Computed values

* RhCdTe in F4̄3m: LDA DOS near E_F (about ±0.2 eV) 0.581 states/eV per atom, average electron speed at the Fermi level 5.328 10⁵ m/s
* Rh₅Ta in Cmmm: r²SCAN DOS near E_F (about ±0.2 eV) 0.746 states/eV per atom
* Ga₂NiTa in P4/mmm: MS2 formation energy -0.30 eV per atom
* Y₂TeS in P6₃/mmc: HSE03 average volume per atom 24.6 Å3/atom
* XeCl₂ in I4/mmm: r2SCAN+D3(BJ) average volume per atom 43.4 Å3/atom
* TaTiO₄ in P2₁/c: MS0 largest local spin magnetic moment μ_spin 0.835 μB
* Ga2AlAs3 in Cmc21: HSE06 calculated E_gap 1.74 eV
* CoCr₃ in Pm3̄n: PET-OMat-S (machine-learned potential) (remark: without LO-TO splitting) maximum zone-center phonon frequency (no LO-TO splitting) 277 1/cm
* hexagonal TiBaSe₃: r²SCAN (remark: doubtful) DOS near E_F (about ±0.2 eV) 0.271 states/eV per atom
* Cr4NiGaS8 in F-43m: GGA-PBEsol (remark: without LO-TO splitting) maximum zone-center phonon frequency (no LO-TO splitting) 411 1/cm
* HfTe₃ in P4/nmm: SG4 (remark: doubtful) DOS near E_F (about ±0.2 eV) 0.651 states/eV per atom
* HfVMo2N2 in Amm2, on the lattice of TiVMo2N2: GGA-PBEsol DOS near E_F (about ±0.2 eV) 0.583 states/eV per atom
* CuLaOS in P4/nmm, keeping the LaCuOSe lattice: GGA-PBEsol (remark: without LO-TO splitting) maximum zone-center phonon frequency (no LO-TO splitting) 440 1/cm
* ZrNa₂SeO₆ in R3̄: HSE06 calculated E_gap 3.78 eV
* Ni₂CoSi₄ in R3̄m, keeping the PtNi₂Si₄ lattice: MACE-MPA-0 (machine-learned potential) bulk modulus B_0 121 GPa
* KCsSe in P4/nmm: r²SCAN average volume per atom 40.1 Å3/atom
* Ni₂Si in Pnma, uniaxial strain ε = +1% along [010]: r²SCAN maximum first-shell bond length around silicon 2.669 Å, mean strain normal to the load axis -0.373 %
* BiMn₂Na₃O₆ in C2/m: r2SCAN+rVV10 largest local spin magnetic moment μ_spin 3.652 μB
* Al₃NiCo₄ in P4mm, +3.38% shear deformation between [001] and [100]: WC magnetic moment 0.60 μB/atom
* Al₄V₂Y in I4/mmm: SOGGA DOS near E_F (about ±0.2 eV) 0.606 states/eV per atom
* Au2Ag2Ga in P4/mbm: TASK DOS near E_F (about ±0.2 eV) 0.277 states/eV per atom
* TiZrS2Se2 in C2/m: BEEF-vdW DOS near E_F (about ±0.2 eV) 0.102 states/eV per atom
* CClN in Imm2: rVV10 (remark: doubtful) conduction-band effective mass 1.07 m0
* MoP₂ in Pa3̄: r²SCAN magnetic moment 0.77 μB/atom
* paraelectric thiourea (CH₄N₂S), external pressure of 3 GPa: r2SCAN+D3(BJ) (remark: without LO-TO splitting) maximum zone-center phonon frequency (no LO-TO splitting) 3541 1/cm [experiment: CH4N2S (Pnma) at ambient pressure: highest zone-centre phonon 3377 cm⁻¹ (powder, FTIR transmission)]
* RbICl2 in P63/mmc: r²SCAN conduction-band effective mass 1.07 m0
* VTaMgO₆ in Cm: GGA-PBEsol formation energy -2.68 eV per atom
* CuNaI₆ in P1̄, keeping the NaAuI₆ lattice: HSE06 average distance from each atom to its closest neighbor 2.676 Å, average nearest-neighbor distance at the 4-coordinate Cu site 2.554 Å
* FeAc₂NaSe₆ in Fm3̄m: MS1 formation energy -1.03 eV per atom
* Al₅PSb₄ in I4̄: HSE06 (remark: doubtful) conduction-band effective mass 0.33 m0
* CH7N7O4 in Pc: HSE06+D3 calculated minimum direct energy gap 3.917 eV
* Co₃MoSi₄ in R3: r²SCAN unit cell dimension a 6.376 Å, lattice constant c 8.014 Å, mass density 6.798 g cm⁻³, average distance from each atom to its closest neighbor 2.309 Å